First-principles data

YCl3, 2D slab by HSE06 hybrid DFT -> calculated band-gap energy 6.60 eV
Bi2Te3, 2D slab, +2% in-plane biaxial strain by HSE06@PBE -> calculated band-gap energy 1.17 eV
Li2SrSiO4 (P3121), external pressure of 5 GPa by DFT (PBEsol) -> calculated band-gap energy 4.86 eV
Ge2N2O (Cmc21), uniaxial ε_[001] = -1.5%, ε_⊥ = 0 by r2SCAN meta-GGA -> calculated band-gap energy 3.41 eV
Cs2MnS2 (Ibam), -1.5% uniaxial strain along [001] by DFT (PBEsol) -> calculated band-gap energy 0.89 eV
In2GaYN4 (Pm) by HSE06 hybrid DFT -> calculated band-gap energy 1.74 eV
tetragonal perovskite KNbO3, ε_biax = -2.4% in the (001) plane by GW (G0W0 from LDA) -> calculated band-gap energy 3.30 eV
OsSe2 (Pnnm), at the lattice parameters of FeSe2 by B3LYP -> calculated band-gap energy 1.53 eV
Cd3Pr (R-3m), ε_biax = +1% in the (0001) plane by DFT (PBE) -> calculated band-gap energy 0.00 eV
PbZrN2 (P3m1) by GW (G0W0 from PBE) -> calculated band-gap energy 1.57 eV
ordered Sn0.125Si0.875 (P-43m) by DFT (PBE) -> calculated band-gap energy 0.22 eV
YIn2GaO6 (R3) by HSE06 hybrid DFT -> calculated band-gap energy 3.50 eV
ordered Ba0.5Sr0.5TiO3 (Pm), external pressure of 6 GPa by r2SCANh (remark: doubtful: the cell may not be fully relaxed) -> calculated band-gap energy 3.11 eV; vs experimental value: Ba0.5Sr0.5TiO3 (alloy, Pm-3m): band gap 3.46 eV (film, optical absorption edge)
SnPt2S2Te3Se, 2D slab, +1.2% uniaxial strain along the shortest lattice vector by r2SCAN+rVV10 -> calculated band-gap energy 1.39 eV
SrPbTi2O6 (P4/mmm), external pressure of 12 GPa by HSE06 hybrid DFT -> calculated band-gap energy 3.19 eV; vs experimental value: Pb0.5Sr0.5TiO3 (alloy): optical gap 3.55 eV (film)
CdZnSe2 (P63mc) by LDA+U -> calculated band-gap energy 0.51 eV; vs experimental value: CdZnSe2 (alloy, F-43m): band gap 2.1 eV (experimental value quoted from Adachi's 2009 compilation)
ZrO2 (P42/nmc), +3% biaxial strain in the (001) plane, other dimensions held by RPBE -> calculated band-gap energy 3.62 eV; vs experimental value: unstrained ZrO2 (tetragonal, P42/nmc): band gap 5.8 eV
SrVO3 (Pm-3m), at the lattice parameters of SrMoO3 by PBE+U -> calculated band-gap energy 0.00 eV
ScSbSeTe2, 2D slab by r2SCAN meta-GGA -> calculated band-gap energy 1.02 eV
GaAl5P6 (Cm), -2.4% [010] uniaxial strain by HSE06@PBE -> calculated band-gap energy 2.09 eV
SnBi4Te7 (P-3m1) by DFT-LDA -> calculated band-gap energy 0.24 eV
Zr3Si3N8 (Imm2) by HSE06 hybrid DFT -> calculated band-gap energy 2.05 eV
Zn5In (R32) by DFT (PBE) -> calculated band-gap energy 0.00 eV
CaMnO2 (C2/m), -2.4% biaxial strain in (001), no Poisson relaxation by DFT (PBE) -> calculated band-gap energy 1.13 eV